When CoCrO4 (Cmcm) is measured, the volume is 11.92 Å³/atom (diffraction). We ran GGA-PBE on CoCrO4 (space group Cmcm) and found that its average volume per atom is 12 Å3/atom.
In the lab, ZnSe (F-43m) shows a volume of 22.55 Å³/atom (diffraction). We ran LDA on zinc-blende ZnSe (space group F-43m) and found that its average volume per atom is 22 Å3/atom.
When HgCd2SeTe2 (space group I-4m2) is calculated with LDA, the average volume per atom is 31 Å3/atom.
We ran EAM (force field) on W2AuAl5 (space group P4/mmm) and found that its average volume per atom is 17 Å3/atom.
As measured, LaZn2 (Imma) has a volume of 23.00 Å³/atom (diffraction). When LaZn2 (space group Imma) is calculated with SevenNet-l3i5 (machine-learned potential), the average volume per atom is 23 Å3/atom.
When Mn2AuAl (space group Pmmm) ((001) biaxial strain, ε = -1.5%) is calculated with PET-OMat-S (machine-learned potential), the average volume per atom is 15 Å3/atom.
When CdSnSSe (space group P4/mmm) (2 GPa) is calculated with LDA, the average volume per atom is 22 Å3/atom.
We ran MACE-MPA-0 (machine-learned potential) on BaCaTi2O6 (space group P4mm) and found that its average volume per atom is 13 Å3/atom.
We ran PBE+D3(BJ) on W3VS8 (space group Pmm2) and found that its average volume per atom is 17 Å3/atom.
Measurements on unstrained BaSnO3 (Pm-3m) find a volume of 13.87 Å³/atom (diffraction). We ran PET-OMat-S (machine-learned potential) on cubic BaSnO3 (space group Pm-3m) (+0.75% uniaxial strain along [110]) and found that its average volume per atom is 15 Å3/atom.
We ran MACE-MPA-0 (machine-learned potential) on Zr2Ti3N5 (space group C2/m) (3 GPa) and found that its average volume per atom is 11 Å3/atom.
We ran r²SCAN on HfZr3N4 (space group P-3m1) (P-3m1 order with 12% unlike pairs) and found that its average volume per atom is 12 Å3/atom.
We ran LDA on CaCdNi4O8 (space group F-43m) and found that its average volume per atom is 11 Å3/atom.
When Li2TaNbS6 (space group R3) is calculated with GGA-PBEsol, the average volume per atom is 19 Å3/atom.
We ran PET-OMat-S+D3(BJ) (machine-learned potential) on InGaAlSb3 (space group Cm) and found that its average volume per atom is 31 Å3/atom.
When Bi3Te2Se (space group P3m1) is calculated with PBE+D3(BJ), the average volume per atom is 32 Å3/atom.